HSE06 predicts that ScVSb in Pnma (remark: doubtful: it includes the strain energy of another functional's geometry) has a formation enthalpy of -0.66 eV atom⁻¹.

MACE-MPA-0 (machine-learned potential) gives neutral V_Cu (next to 3 Ca and 6 In) in CaCuIn in P31m (27-atom host supercell, chemical potentials taken from the elemental phases) an E_f of 0.46 eV.

HSE06 gives the (0001) Fe3As surface in P6_3/mmc (8.4 Å thick film) a mean density of states in a window of roughly ±0.2 eV centred on EF of 0.264 states/eV per atom, a spin polarisation near the Fermi level of -14.82 % and a largest local magnetic moment (spin contribution) of 3.239 μB.

BEEF-vdW predicts that Ti substituting for Cu in Cu2ZnSnS4 in I-42m (1 in 8) (remark: doubtful: the moment doesn't fit the electron count, so bands are partly filled on this k-mesh) has a total magnetic moment per cell of 1.535 μB and a largest local magnetic moment (spin contribution) of 1.161 μB.

r2SCAN predicts that In_Sn (site 2 of 6) in Sn3Ge4 in P1 (1 of 12 replaced) has a unit cell dimension a of 4.216 Å, a lattice parameter b of 9.720 Å, a length of lattice vector c of 10.52 Å, an average bond length at the dopant site (4 nearest neighbors) of 2.728 Å and a volume change per atom of -0.304 %.

HISS gives VO2 (vanadium(IV) oxide) in C2/m a mean atomic volume of 10.2 Å³/atom. In the lab, VO2 (P21/c) shows a volume of 9.84 Å³/atom (diffraction).

HLE17 predicts that the (11-20) Sc2BiS surface in R-3m (5.7 Å thick film) has a work function φ of 4.47 eV.

PBEsol predicts that Zn_Au in Cs3Au2I in P4/mmm (25% Zn substitution) (remark: doubtful) has a total magnetic moment per cell of 0.154 μB and a largest local magnetic moment (spin contribution) of 0.009 μB.

PBEsol gives the (010) Ga5Ge surface in Cmmm (11.9 Å thick film) (remark: doubtful) a mean density of states in a window of roughly ±0.2 eV centred on EF of 0.405 states/eV per atom.

HSE06 gives CaIn3Bi2 in C2/c a calculated band gap Eg of 0.00 eV.

HSE03 predicts that the (110) Mn5ZnGa4 surface in P4/mmm (7.6 Å thick film) has a calculated band gap Eg of 0.00 eV.

TM predicts that Ge6Si9Sb in C2/m (far pair) (remark: doubtful: it includes the strain energy of another functional's geometry) has an energy of the pair relative to the two isolated defects of 0.083 eV.

PBEsol gives MgCu2In in P6_3/mmc a second-order elastic constant C33 of 164.5 GPa, a second-order elastic constant C44 of 35.07 GPa, a Poisson's ratio (Voigt–Reuss–Hill average) of 0.302, a polycrystalline longitudinal sound velocity of 4.605 km/s, an aggregate shear-wave velocity VS of 2.451 km/s and a Debye temperature from elastic wave velocities of 321.9 K.

HISS predicts that a two-dimensional structure of BSe (boron monoselenide) in R3m (4-layer-thick film) has a calculated band gap Eg of 3.41 eV.

r2SCAN gives La_Ba in BaCoSO in P2_1/m (1 of 8 replaced) a calculated maximum bandgap in the neighbourhood of the Fermi energy of 0.518 eV and a calculated ε(lowest unoccupied) − ε(highest occupied) of 0.518 eV. In the lab, undoped BaCoSO (Cmcm) shows a band gap of 1.3 eV (single crystal, 295 K, optical conductivity from reflectance).

r2SCAN gives the (10-10) ZrNi2Si surface in P6_3/mmc (3.4 Å thick film) a mean density of states in a window of roughly ±0.2 eV centred on EF of 0.691 states/eV per atom.